DFT results

Formula; Space group; System; Theory; Remark; Workfunction [eV]; experiment
nickeline (NiAs); P63/mmc; (11-20) surface, 9.1 Å film; LDA; -; 5.06; -
(10-10) ordered Zr0.5Ti0.5N surface; R-3m; thickness t = 3.6 Å; PBEsol; -; 3.20; -
(010) Al6TaTi surface; C2/m; thickness t = 9.5 Å; PBE; -; 4.37; -
1T-TaS2; P-3m1; two-dimensional crystal, 1L nanosheet; optB88-vdW; -; 5.33; TaS2 (P-3m1): work function = 5.2 eV
(110) CaB6 surface; Pm-3m; thickness t = 14.7 Å; LDA; -; 5.33; CaB6 (Pm-3m): work function = 2.86 eV (thermionic emission)
(100) Ni2Ir3 surface; C2/m; thickness t = 7.5 Å; LDA; -; 5.47; -
CuAu2Pt3; -; thin film exposing the (100) face, ~9 Å thick, indexed on the ordered crystal's axes, outermost Au replaced by In; PBE; -; 4.54; -
(10-10) PdTiGe surface; P-62m; thickness t = 13.2 Å; r2SCAN; -; 4.39; -
AlPt2Mg; -; thin film exposing the (001) face, ~10 Å thick, indexed on the ordered crystal's axes, outermost Mg replaced by Ag; PBEsol; -; 4.85; -
MgAg2La; -; (110) film, about 10 Å thick (on the ordered crystal's own axes), with Pb for the outermost La; RPBE; -; 3.36; -
(001) marcasite FeTe2 surface; Pnnm; thickness t = 3.9 Å; PBE; doubtful; 4.62; -
NaPb; P4/mmm; (110) surface, 9.5 Å film; PBEsol; -; 3.40; -
(10-10) Mn2P surface; P-62m; thickness t = 20.8 Å; r2SCAN; doubtful; 4.10; -
ordered W0.5Mo0.5Te2; Pmn21; two-dimensional crystal, 1L nanosheet; LDA; -; 4.66; -
(11-20) NiFe surface; P-6m2; thickness t = 6.3 Å; vdW-DF-C09; -; 4.07; -
bct Sn; I4/mmm; (100) surface, 9.9 Å film; PBE; -; 4.18; Sn (I41/amd): work function = 4.4 eV ((100) face)